formula & symmetry & system & method & remark & result & expt. \\
\hline
Ba3Ag2P4 & C2/m & - & HISS & doubtful & D(E) averaged from about 0.2 eV below to about 0.2 eV above E$_F$ 0.304 states/eV per atom & - \\
ZnPb$_4$Se$_2$Te$_3$ & I4mm & - & PBEsol & without LO-TO splitting & highest-frequency Γ mode without LO–TO splitting 154 cm-1 & - \\
Mo$_5$CrTa$_6$ & Immm & - & HSE06 & - & computed band gap 0.0 eV & - \\
Zn$_4$CdSe$_4$Te & R3m & +1% biaxial strain in the (0001) plane & PBEsol & - & E$_{strained}$ − E$_{unstrained}$ 1.414 meV/atom; average of the two in-plane principal stresses (tension taken as positive) 1.040 GPa & - \\
Ni$_3$MnS$_4$ & P-43m & - & PET-OMat-S (machine-learned potential) & - & volume 17 Å³ per atom & - \\
Rh$_2$Cu$_2$WNb & Imm2 & - & WC & doubtful: it includes the strain energy of another functional's geometry & E$_{form}$ 0.1 eV atom⁻¹ & - \\
HgPb$_4$S$_4$Te & I4/m & - & revTPSS & doubtful: it includes the strain energy of another functional's geometry & E$_{form}$ -0.4 eV atom⁻¹ & - \\
C$_2$H$_{12}$B$_2$N$_2$ & P2$_1$/c & at 4 GPa & r²SCAN+D3(BJ) & - & computed smallest direct gap 6.991 eV & - \\
In2AlP2As & P3m1 & - & r2SCAN & - & lattice parameter a 4.114 angstrom; lattice parameter c 20.24 angstrom; calculated density 4.404 g/cm³; mean nearest-neighbour distance 2.486 angstrom & - \\
SnNi$_2$Pd & P4/mmm & - & LDA & - & D(E) averaged from about 0.2 eV below to about 0.2 eV above E$_F$ 0.580 states/eV per atom; mean magnitude of the group velocity on the Fermi surface 1.709 10⁵ m/s & - \\
ZnAg$_2$SiSSe$_3$ & Cm & +1.2% biaxial strain in the (001) plane & r2SCAN & - & E$_{strained}$ − E$_{unstrained}$ 1.604 meV/atom; average of the two in-plane principal stresses (tension taken as positive) 0.965 GPa & - \\
Os$_2$Y & Fd-3m & - & r2SCAN & - & D(E) averaged from about 0.2 eV below to about 0.2 eV above E$_F$ 0.988 states/eV per atom & - \\
AlPd$_8$ & I4/mmm & - & r2SCAN & doubtful: it includes the strain energy of another functional's geometry & E$_{form}$ -0.3 eV atom⁻¹ & - \\
Zn$_2$AuCdY$_4$ & Pmm2 & +2.25% biaxial strain in the (100) plane & PBEsol & - & volume 23 Å³ per atom & - \\
La$_2$STeH$_2$ & P-3m1 & +3% uniaxial strain along [1-100] & HSE06 & - & computed smallest direct gap 2.479 eV; hole effective mass m$_h$* harmonically averaged over directions 0.670 m0; E$_{strained}$ − E$_{unstrained}$ 6.574 meV/atom; applied uniaxial stress (σ > 0 for tension) 3.481 GPa & - \\
GaCsCl$_3$ & Pm-3m & - & PBEsol & - & D(E) averaged from about 0.2 eV below to about 0.2 eV above E$_F$ 0.175 states/eV per atom & - \\
GaRh$_2$YGe & P4/nmm & - & r2SCAN & - & volume 18 Å³ per atom & - \\
PtTaSi & F-43m & - & r2SCAN & - & bulk elastic modulus 202 GPa & - \\
lithium hexafluoromolybdate(IV) & P312 & -1.5% biaxial strain in the (0001) plane, other dimensions held & WC & - & D(E) averaged from about 0.2 eV below to about 0.2 eV above E$_F$ 0.855 states/eV per atom; electron spin polarization in an energy window around E$_F$ 100 %; maximum site-projected spin moment 1.554 Bohr magnetons; E$_{strained}$ − E$_{unstrained}$ 1.774 meV/atom; average of the two in-plane principal stresses (tension taken as positive) -1.759 GPa & - \\
Y2ScInN4 & I-4m2 & - & PET-MAD-S 1.6 (machine-learned potential) & - & arithmetic mean of the Voigt and Reuss shear moduli 112.8 GPa; VRH-averaged elastic modulus E 278.4 GPa; second-order elastic constant C$_{11}$ 316.8 GPa; second-order elastic constant C$_{12}$ 89.53 GPa; second-order elastic constant C$_{13}$ 109.2 GPa; second-order elastic constant C$_{33}$ 321.9 GPa & - \\
VNiSi & Pnma & -2% biaxial strain in the (010) plane & PBEsol & - & D(E) averaged from about 0.4 eV below to about 0.4 eV above E$_F$ 0.830 states/eV per atom; E$_{strained}$ − E$_{unstrained}$ 6.840 meV/atom; average of the two in-plane principal stresses (tension taken as positive) -4.922 GPa & - \\
InKS$_2$ & Pna2$_1$ & +1% biaxial strain in the (100) plane & PBEsol & - & volume 28 Å³ per atom & unstrained InKS2 (C2/c): volume = 27.91 Å³/atom (diffraction) \\
NbTiGe$_2$Si$_2$ & C2 & -2.4% uniaxial strain along [010] & SCAN & - & computed band gap 0.0 eV & - \\
Mg7Zn & P-6m2 & - & BEEF-vdW & doubtful & D(E) averaged from about 0.2 eV below to about 0.2 eV above E$_F$ 0.342 states/eV per atom & - \\
Cu$_2$K$_4$PSb & Amm2 & - & evGW@r²SCAN & - & computed smallest direct gap 2.349 eV & - \\
V$_2$B & I4/mcm & - & OFR2 & - & E$_{form}$ -0.6 eV atom⁻¹ & - \\
Fr2AsOF5 & I4mm & - & PBEsol & doubtful: the cell isn't fully relaxed & second-order elastic constant C$_{13}$ 13.85 GPa; second-order elastic constant C$_{33}$ 24.96 GPa; second-order elastic constant C$_{44}$ 6.01 GPa; VRH Poisson's ratio 0.352; polycrystalline longitudinal sound velocity 2.145 km s⁻¹; v$_t$ (polycrystal) 1.026 km s⁻¹ & - \\
calcium orthovanadate & C2/m & -0.75% uniaxial strain along [010] & r2SCAN & - & volume 13 Å³ per atom & - \\
rock-salt quicklime & Fm-3m & - & WC & - & computed smallest direct gap 3.943 eV & smallest direct gap = 7.08 eV (assigned to Γ though others put the least direct gap at X, at an unstated temperature) \\
FeMg$_2$O$_4$ & Cmmm & spins parallel & PBEsol & - & volume 10 Å³ per atom & - \\
Sr3Ga2As4 & C2/m & +0.5% uniaxial strain along [010] & AM05 & - & D(E) averaged from about 0.2 eV below to about 0.2 eV above E$_F$ 0.081 states/eV per atom & - \\
trirutile nickel tantalate & - & - & r2SCAN & - & lattice parameter a 4.731 angstrom; lattice parameter c 9.102 angstrom; calculated density 8.421 g/cm³; mean nearest-neighbour distance 1.990 angstrom & a = 4.71, c = 9.12 Å (tetragonal, FeTa2O6 type) \\